Simulation summary

Within PBEsol, Pt4Ni3PdSi4 in I-42m is found to have a V/N of 13 Å³/atom.
Within r2SCAN+D3(BJ), MgO in I4/m is found to have a V/N of 14 Å³/atom. Experiment gives MgO (Fm-3m) a volume of 9.34 Å³/atom (diffraction).
Within r2SCAN+D4, Ca2MgN2 in Cc is found to have a relative permittivity ε_r (electronic contribution, averaged over directions) of 5.968 and an isotropically averaged refractive index n(λ → ∞) of 2.443.
Within r2SCAN-L, NbNi4Ga in C2/m is found to have a calculated band-gap energy of 0.0 eV.
Within PBEsol, Al2 Se4 Te1 in I4/m is found to have a second-order elastic constant C13 of 12.22 GPa, a second-order elastic constant C33 of 89.13 GPa, a second-order elastic constant C44 of 19.68 GPa, an isotropic Poisson ratio (VRH) of 0.149, a longitudinal wave velocity of the polycrystalline aggregate of 3.367 km s⁻¹ and a polycrystalline shear wave velocity of 2.163 km s⁻¹.
Within M08-SO, wurtzite ZnTe in P63mc (under +1.12% shear between [1-100] and [11-20]) is found to have a calculated band-gap energy of 3.7 eV. Experimentally, ZnTe (P63mc) has a band gap of 2.3 eV (nanostructure, micro-photoluminescence of single nanowires at room temperature).
Within r2SCAN, Al1 As2 In3 Sb2 in P3m1 (uniaxially strained by -2% along [0001]) is found to have a strain averaged over the two transverse directions of 0.475 %.
Ca1 F6 Fe1 In1 in P312 was studied in r2SCAN, where its second-order elastic constant C33 equals 22.91 GPa, its second-order elastic constant C44 equals 9.48 GPa, its maximum site-projected spin moment equals 4.157 μB, its isotropic Poisson ratio (VRH) equals 0.365, its longitudinal wave velocity of the polycrystalline aggregate equals 3.491 km s⁻¹ and its polycrystalline shear wave velocity equals 1.610 km s⁻¹.